First-principles data

| Formula | Symmetry | Case | experimental value | Theory | Remark | Result |
|---|---|---|---|---|---|---|
| Fe2Sr2LiN3 | C2/c | - | - | PBE | - | largest site-resolved magnetic moment 1.84 Bohr magnetons; magnetic polarization J 0.00 T; magnetic energy difference ΔE = E_other − E_FM (lowest-energy other order) -170 meV per magnetic atom |
| PdCaK2F6 | R-3 | - | - | HSE06 | - | volume 16 A^3/atom |
| MnN2H4 | Ibam | - | - | r2SCAN+rVV10 | - | volumetric mass density 2.29 g/cm³; formation energy with respect to competing phases 48 meV atom⁻¹; cohesive energy per atom 3.58 eV atom⁻¹ |
| LaKTe4 | P4/nbm | - | - | r2SCAN+rVV10 | - | O2 mass uptake (step 1) 0.7 % |
| Gd2Cl7 | P1 | - | - | r2SCAN | - | volume 27 A^3/atom |
| Pb2Th4La2C | I4/mmm | - | - | r2SCAN+rVV10 | - | G-modulus 21 GPa; tensile modulus 56 GPa |
| MnLa3O3NTe | P4/nmm | - | - | r2SCAN | - | magnetization M 0.0 μB/atom |
| spinel mercury chromite | - | - | volume = 11.53 Å³/atom (293 K, diffraction) | PBE0 | - | volume 12 A^3/atom |
| Hf2Tl5F13 | C2/m | - | - | PBE | - | volume 22 A^3/atom |
| GaZn2PN4 | I-42m | - | - | r2SCANh | - | volume 10 A^3/atom |
| AgTlCs2F6 | Fm-3m | - | - | r2SCAN+rVV10 | - | E_form -2.4 eV atom⁻¹ |
| Li2BeGeO4 | C2221 | - | - | r2SCAN+rVV10 | - | volume 10 A^3/atom |
| Sc2CuAgS4 | P3m1 | - | - | HSEsol | - | calculated minimum direct energy gap 2.74 eV; volumetric mass density 4.25 g/cm³; formation energy with respect to competing phases 3 meV atom⁻¹ |
| ThMnI6 | C2 | - | - | r2SCAN+U+rVV10 | - | magnetization M 0.0 μB/atom |
| 1T-chromium ditelluride | - | - | saturation moment per atom = 0.7 μB (magnetisation) | r2SCAN+rVV10 | the magnetic order is undecided | largest site-resolved magnetic moment 2.96 Bohr magnetons; magnetic polarization J 0.38 T; absolute spin polarisation at the Fermi level 29 %; magnetic energy difference ΔE = E_other − E_FM (lowest-energy other order) 2 meV per magnetic atom |
| BePd2Co2 | I4/mmm | double counting: fixed, kelvin: 600 | - | PBEsol+DMFT at 600 K with a fixed double counting, paramagnetic | - | energy gap from paramagnetic DMFT 0.0 eV; correlation-induced mass enhancement calculated with DMFT 2.3; DMFT-calculated electronic heat capacity coefficient per f.u. 58.9 mJ/(mol K²); largest dynamically screened local magnetic moment along a single axis in the paramagnetic phase (DMFT) 0.9 Bohr magnetons; maximum DMFT instantaneous local moment √⟨m_z²⟩ 1.60 Bohr magnetons |
| AuCs2Cl4 | Cmmm | - | - | HSEsol | - | magnetization M 0.0 μB/atom |
| NO2I | P2_1/m | - | - | r2SCAN+D4 | - | magnetization M 0.0 μB/atom |
| Ni2EuB6 | Cmmm | - | - | PBE | - | volumetric mass density 6.62 g/cm³; formation energy with respect to competing phases 114 meV atom⁻¹; cohesive energy per atom 5.77 eV atom⁻¹; electronic density of states at the Fermi level N(E_F) 0.39 per eV per atom |
| LiMn7IrGe3 | Imm2 | - | - | r2SCAN | - | largest site-resolved magnetic moment 3.72 Bohr magnetons; magnetic polarization J 0.19 T; absolute spin polarisation at the Fermi level 53 %; magnetic energy difference ΔE = E_other − E_FM (lowest-energy other order) -140.9 meV per magnetic atom |
| CuSc2 | I4/mmm | - | - | PBE | - | E_form -0.2 eV atom⁻¹ |
| RbBaI3 | R-3 | - | - | r2SCAN+rVV10 | - | volume 54 A^3/atom |
| dimagnesium tricarbide | Pnnm | - | - | AFQMC on cohesion (with the RPA's size correction) | - | E_coh (AFQMC) 5.06 eV atom⁻¹; relative correlation contribution to the cohesive energy 32 % |
| WCu4S5 | F-43m | - | - | r2SCANh | - | magnetization M 0.0 μB/atom |